Simulation summary

With TASK, we obtain for CaTi2O5 (#55) a calculated band-gap energy of 3.53 eV.

With r2SCAN, we obtain for Sr3Pt4Cd7 (#71) a volume per atom of 23.4 Å³/atom.

With r2SCAN, we obtain for Pd2SnSe3 (#164) a shear modulus G of 17 GPa and an elastic modulus of 47 GPa.

Calculations on PaTaO5 (#57) with r2SCAN with independent particles and HSE06's gap, at long wavelengths yield a zero-frequency birefringence at the independent-particle level of 0.111 and a n(0) (IPA) of 2.08.

With r2SCAN, we obtain for Nd3AlGe3 (#63) (spin-orbit: if heavy) a lowest principal value of ρ_e-ph at 300 K from r2SCAN with any correction for spin-orbit interaction of 77.91 μΩ-cm, a ratio of worst-direction to best-direction resistivity in r2SCAN, after any SOC correction of 1.36, a phonon-limited electrical resistivity at 77 K from the Ziman formula of 15.37 μΩ-cm, a r2SCAN phonon-limited temperature coefficient of resistivity α at 300 K with any correction for spin-orbit coupling of 0.355 % per K, a Drude relaxation time at 300 K (r2SCAN, with any spin-orbit correction) of 7.7 fs and a ħω_p (r2SCAN, incl. any SOC correction) of 2.66 eV.

Calculations on NbCuGe (P4/nmm) with the RPA on formation and cohesion (on r2SCAN's orbitals) yield a RPA energy of formation ΔE_f of -0.36 eV atom⁻¹ and a RPA atomization energy per atom of 5.06 eV atom⁻¹.

Calculations on MgZn2Se3 (#36) with r2SCAN yield a formation energy per atom of -1.05 eV atom⁻¹.

Calculations on Ga2Si2O7 (P21/c) with r2SCAN yield a high-frequency dielectric constant of 3.04, a lowest optical phonon frequency of 101 1/cm and a max. Gamma-point phonon frequency (incl. LO/TO splitting) of 1235 1/cm.

Calculations on KSbO3-type Bi3Ru3O11 with r2SCAN (remark: the magnetic order is undecided) yield a net magnetic moment μ of 0.04 μ_B/atom.

With r2SCAN, we obtain for BaNb4O5F (#123) a shear modulus G of 106 GPa and an elastic modulus of 266 GPa.

With B3LYP, of the electrons alone, at long wavelengths, we obtain for Cu2SiSe2S (#36) a n_max − n_min of 0.118 and a refractive index n of 2.684.

Calculations on the (10-11) surface of HfZr2 (P6/mmm) with r2SCAN yield a specific surface energy of 1.94 J/m2.

Calculations on Tl2TiO3 (Pnma) with DD-RSH-CAM with spin-orbit coupling yield a calculated band-gap energy of 3.25 eV.

Calculations on FeIrO4 (#13) with r2SCAN yield a net magnetic moment μ of 0.52 μ_B/atom.

Calculations on Fe3Ni13 (Im-3m) with r2SCAN yield a net magnetic moment μ of 1.16 μ_B/atom.

Calculations on Ti6ON5 (#12) with r2SCAN yield a line resistivity at 8 nm linewidth and 300 K (square cross-section, r2SCAN with any spin-orbit coupling correction) of 40.3 μΩ-cm, a Drude relaxation time at 300 K (r2SCAN, with any spin-orbit correction) of 5.4 fs, a ρ_ph(77 K) from Ziman's formula (r2SCAN, with any SOC correction) of 2.53 μΩ-cm, a ħω_p (r2SCAN, incl. any SOC correction) of 4.92 eV, a r2SCAN phonon-limited temperature coefficient of resistivity α at 300 K with any correction for spin-orbit coupling of 0.439 % per K and a ratio of worst-direction to best-direction resistivity in r2SCAN, after any SOC correction of 1.71.

Calculations on DyFe2Al (#164) with r2SCAN (remark: 4f moments left out) yield a largest atomic magnetic moment of 2.68 Bohr magnetons, a spontaneous magnetization of 0.75 T, a spin polarization ratio at the Fermi energy (absolute value) of 19 % and a lowest energy among non-FM spin configurations, referenced to FM of 13 meV per magnetic atom.

Calculations on the (2 1 1) facet of NaSr4B3N6 (#229) with r2SCAN (remark: may be polar) yield a specific surface energy of 1.30 J/m2.

With r2SCAN+rVV10, we obtain for the (21-31) facet of antimony pentachloride (#194) a specific surface energy of 0.09 J/m2.

Calculations on double perovskite barium indium niobate with DD-r2SCANH with spin-orbit coupling yield a smallest vertical gap relative to the band gap E_g, both from DD-r2SCANH of 0.06 eV.

With r2SCAN, we obtain for Ca3RhC4 (#71) a 633 nm reflectivity contrast between light polarizations of 29 points, a mean interband contribution to Im ε between 800 and 2500 nm of 8.4, a mean absorption cross section per unit volume of a small sphere in water at wavelengths from 700 to 1350 nm of 14.87 μm² per μm³ and a mean absorption cross section per unit volume of a small sphere in water at wavelengths from 400 to 700 nm of 15.7 μm² per μm³.

With r2SCAN, we obtain for Y2AgZn16 (R3m) a fraction of the positive contribution to thermal expansion canceled by modes with negative Grüneisen parameters at 300 K (r2SCAN) of 0.00 %, an orientationally averaged coefficient of linear thermal expansion α_L at 300 K from fully quasiharmonic r²SCAN calculations of 20.7 10⁻⁶/K and an E·⟨α_L⟩² (⟨α_L⟩ from r2SCAN at T = 300 K) of 46.3 J/(m³ K²).

Calculations on ordered Hg0.5Zn0.5PbSb2 (#82) with HSE06, intrinsic part, bands filled at 300 K yield a HSE06 SHC of 108 ħ/e S/cm and a HSE06 spin Hall conductivity with spin polarization parallel to the spin current of 33 ħ/e S/cm.

Calculations on Zr3AlC4 (Pm-3m) with r2SCAN yield a net magnetic moment μ of 0.00 μ_B/atom.

In the lab, UIr2Si2 (P4/nmm) shows a volume of 16.25 Å³/atom (diffraction). Calculations on UIr2Si2 (I4/mmm) with r2SCAN yield a volume per atom of 16.5 Å³/atom.

With phonons at Γ and the response to a field (r2SCAN+rVV10), we obtain for ordered MgTe0.75Se0.25 (#25) (temperature: 600, bands: hse06, carriers: holes, doping: 19) a static dielectric constant used in AMSET of 7.2 and an effective polar-optical-phonon (POP) energy of 37 meV.

Calculations on the (2 1 0) facet of Mn4RuAl5 (#83) with r2SCAN yield a specific surface energy of 1.91 J/m2.

With r2SCAN, we obtain for Zr5AlPb2 (#140) a formation energy per atom of -0.44 eV atom⁻¹.

With r2SCAN's bands fitted to HSE06's (with spin-orbit coupling), we obtain for ordered In1.5Ga0.5O3 (#148) a band-gap energy of the bands employed, from HSE06 with spin-orbit coupling (SOC) of 2.99 eV.

With r2SCAN, we obtain for the (0001) facet of Sr2Mg16In (#160) a specific surface energy of 0.76 J/m2.

With r2SCAN+rVV10, we obtain for Sr2La2O5 (Cmce) a volume per atom of 15.8 Å³/atom.

Calculations on CaGa2SnAs4 (#121) (temperature: 300) with HSE06 yield a lattice thermal conductivity along the most conductive direction at 300 K from the Boltzmann transport equation with HSE06 of 3.52 W/m-K, a directionally averaged lattice thermal conductivity κ_L of the isotopically pure crystal at 300 K from the HSE06 phonon BTE of 3.35 W/m-K, a 4-phonon scattering normalised by total scattering for heat-transporting modes at 300 K (phonon Boltzmann equation, HSE06 hybrid DFT) of 10.9 %, a phonon mean-free-path at a normalised accumulated thermal conductivity of 0.5 at 300 K (Peierls–Boltzmann equation, HSE06) of 15.7 nm, a κ_ph(300 K) along a from HSE06 Boltzmann transport calculations of 3.52 W/m-K and a HSE06-BTE κ_l ∥ b at 300 K of 3.52 W/m-K.